monoclinic ZnAs2, Mn substituting for As (site 3 of 4), 1 in 16 by hybrid DFT (HSE06) => calculated widest gap near the Fermi level 0.654 eV, calculated gap between filled and empty levels 0.654 eV, net spin moment of the cell 4 μB, largest spin moment on one atom 4.223 μB; vs experiment: undoped ZnAs2 (monoclinic, P21/c): band gap 1.05 eV (exciton optical spectroscopy)
CuBO2(110) surface (space group I-42d), 6.1 Å film by DFT-PBEsol => calculated smallest direct gap 1.937 eV
Sc2NbZn (space group P4/mmm) by DFT (r2SCAN) => lattice constant a 3.125 Å, lattice constant c 8.000 Å
Sc6IrO12 (space group R-3) by DFT (r2SCAN) (remark: doubtful: two programs disagree under PBEsol) => largest spin moment on one atom 1.368 μB
Ir4Ni5 (space group I4/mmm) by DFT-PBEsol => elastic constant C33 404.4 GPa, elastic constant C44 172.4 GPa, Poisson's ratio (Hill average) 0.301, longitudinal speed of sound in a polycrystal 5.435 km/s, transverse speed of sound in a polycrystal 2.902 km/s, elastic Debye temperature 419.9 K
CaScCuSe3 (space group Cmcm), Pt substituting for Cu, 1 in 6 by r2SCAN+rVV10 => substitution energy 1.2 eV
H2P2ZrO6, F substituting for O in a sheet, 1 in 18 by DFT-PBEsol => net spin moment of the cell 0.998 μB, largest spin moment on one atom 0.190 μB
CuNi3Sn2Sb (space group Cm) by DFT-PBEsol => lowest optical phonon at the zone centre (negative if imaginary) 83.36 cm⁻¹
TaCo4Ag (space group F-43m), neutral Ag vacancy, 24-atom cell, from the pure elements by optB86b-vdW (remark: doubtful: it includes the strain energy of another functional's geometry) => defect formation energy 2.0 eV
Ti2PSe2 (space group R-3m), free-standing 2D crystal, 3 layers by r2SCAN+D3(BJ) => cleavage energy 0.5 J/m2
La4Ag3Sn(100) surface (space group I4/mmm), 10.8 Å film by DFT (r2SCAN) => density of states within about 0.2 eV of the Fermi level 1.016 states/eV per atom
Co2P2O7(010) surface (space group P21/c), 9.7 Å film by hybrid DFT (HSE06) (remark: not the ground state) => net moment 0.5 μB/atom
Ag2Cu7Al3 (space group Imm2), (010) surface, 5.5 Å film by HISS => calculated band gap 0.0 eV
RuRhPtAl3 (space group Amm2) by DFT (r2SCAN) => lattice constant a 3.089 Å, lattice constant b 4.175 Å, lattice constant c 12.55 Å, density 9.847 g/cm³, mean distance to the nearest neighbour 2.577 Å, shortest distance between two atoms 2.561 Å
CaAuZn2, (010)-oriented film, about 10 Å thick (on the ordered crystal's own axes), with Sr for the outermost Ca by DFT (r2SCAN) => density of states within about 0.2 eV of the Fermi level 0.580 states/eV per atom
LaY5As6 (space group C2/m) by DFT (r2SCAN) => density of states within about 0.4 eV of the Fermi level 0.084 states/eV per atom
ordered Hf0.25Zr0.75MoSi (space group Pm) by DFT-PBEsol => density of states within about 0.4 eV of the Fermi level 0.468 states/eV per atom, energy of mixing from HfMoSi and ZrMoSi in the Pnma structure 0.401 meV/atom
TiTa (space group Cmmm) by DFT (r2SCAN) => density of states within about 0.2 eV of the Fermi level 1.558 states/eV per atom
Ge3Se4(110) surface (space group C2/m), 3.6 Å film by DFT (LDA) (remark: doubtful: it includes the strain energy of another functional's geometry) => surface energy 0.4 J/m2
Ag2Cr3TaS8 (space group P2/m), neutral Cr monovacancy (site 1 of 2), 28-atom cell by r2SCAN+rVV10 (remark: not the ground state) => net spin moment of the cell 12 μB, largest spin moment on one atom 2.838 μB
Ti2Al (space group I4/mmm), Cd substituting for Al, 1 in 9 by hybrid DFT (HSE06) => substitution energy 1.0 eV
VW2Ge3Si3(110) surface (space group I4mm), 6.8 Å film by DFT (r2SCAN) => work function 4.3 eV
spinel CdIn2O4 by hybrid DFT (HSE06) => calculated band gap 2.5 eV
Y2PtZn3 (space group Pmm2) by vdW-DF3-opt1 => density of states within about 0.4 eV of the Fermi level 0.647 states/eV per atom